Li₂RaBaH₆ (#123)
functional: r2SCAN
static permittivity ε_s in the screened Coulomb potential of a point charge: 13.6

Pd-on-Pd(100) growth (strain +2%, substrate temperature 430 K, deposition rate 0.3 ML/s)
functional: PBE barriers and bonds in kinetic Monte Carlo
log₁₀(N_isl/cm⁻²): 12.78
seed-layer fraction not covered at 1 monolayers: 10.1 %

CeNi₄In (#216)
functional: r2SCAN
net magnetic moment μ: 0.06 μ_B/atom

Er₂MgCu₂ (#127), (201) surface plane
functional: RPBE
RPBE ΔE_ads(*N): -1.90 eV

CsSb₄O₆Cl (#191)
functional: HSE06+D3
net magnetic moment μ: 0.00 μ_B/atom

SiB₃CP₃ (#156)
functional: HSE06
calculated band gap: 1.45 eV

La₂PTe (#166)
functional: PBE
average volume per atom: 30.7 Å^3/atom

B27 YCu, (102) surface plane
functional: r2SCAN
workfunction: 3.20 eV

500 °C-annealed GaP with an InP content of 50% and magnesium doping of 10^18.9 cm⁻³ (growth conditions: 1000 °C, anion share 0.8, 10^−2 bar hydrogen)
functional: VASP (PBEsol)
log₁₀ of the free-hole density n_h in cm⁻³: 18.90
log10 concentration at the solubility limit (at./cm³): 19.19
supersaturation in energy terms: -0.0957 eV

zincblende GeSi (#216)
functional: r²SCAN+rVV10
calculated band gap: 0.72 eV
experiment: Si0.5Ge0.5 (alloy, amorphous): optical gap = 1.43 eV (film, hydrogenated a-Si,Ge:H, about 50 at.% Ge, magnetron sputtered, Tauc plot)

YIr₂Si₂ (#139), (001) surface plane
functional: PET-MAD (on structures that it relaxed, not DFT)
dissociative adsorption barrier of gas-phase N₂ (MLIP, on MLIP-relaxed structures): 0.00 eV
dissociation barrier of adsorbed N₂ (MLIP, on MLIP-relaxed structures): 0.31 eV

ThW₂O₈ (#87), (101) surface plane, against: GaAs
functional: HSE06, with the vacuum from r²SCAN+rVV10
HSE06 ionisation potential (IP): 9.94 eV
HSE06 electron affinity: 4.51 eV

Nb₃Os₂CuSn₃ (#44)
functional: r2SCAN
net magnetic moment μ: 0.00 μ_B/atom

Sc₂Sb (#129)
functional: PBE
average volume per atom: 23.4 Å^3/atom
experiment: volume = 23.09 Å³/atom (293 K, diffraction)

xenotime-type ScAsO₄
functional: GW (G₀W₀@r²SCAN)
calculated band gap: 6.88 eV

cubic TmH₂
functional: r2SCAN
density ρ: 8.78 g/cm3
total density of states (TDOS) at E_F: 0.191 per eV per atom
experiment: density = 8.61 g/cm³ (fluorite)

substitutional carbon complex at sites B(-1,-2), B(-2,-1), N(-1,-2) and N(-1,-3) in hexagonal boron nitride under an applied strain of (+1%, +1%)
functional: our DFT code (PBE)
S (Huang-Rhys factor): 2.30
difference dipole moment: 16.5 D
ΔE (ground state → triplet): 1.40 eV

RbPbBr₃ (#148)
functional: HSE06
calculated minimum direct energy gap: 4.40 eV

Ba₁₁Te₃Se₆F₄ (#166)
functional: DD-RSH-CAM with spin-orbit coupling
calculated band gap: 2.51 eV

Cl/Si₃/H slab under 1% compressive strain with a sheet hole density of 1.5×10¹³ cm⁻²
functional: VASP (PBE, rigid bands)
band gap change due to the Stark effect: 20 meV

CsLuO₂ (#11)
functional: r2SCAN
density ρ: 6.86 g/cm3
energy relative to competing phases: 33 meV per atom
atomization energy per atom: 5.51 eV/atom
experiment: CsLuO2 (phase not stated): density = 7.8 g/cm³

F–Si–O–Si(NH)–Br dimers at −1% strain
functional: VASP (PBE, half hole)
ΔE_B(O 1s): -0.75 eV
ΔE_B(Si 2p) of the left atom: 1.96 eV

BiTeI (#156)
functional: rev-vdW-DF2
density ρ: 6.70 g/cm3
energy relative to competing phases: -32 meV per atom
experiment: density = 6.91 g/cm³

HoThAl₆ (#187)
functional: r2SCAN
E_form: -0.44 eV/atom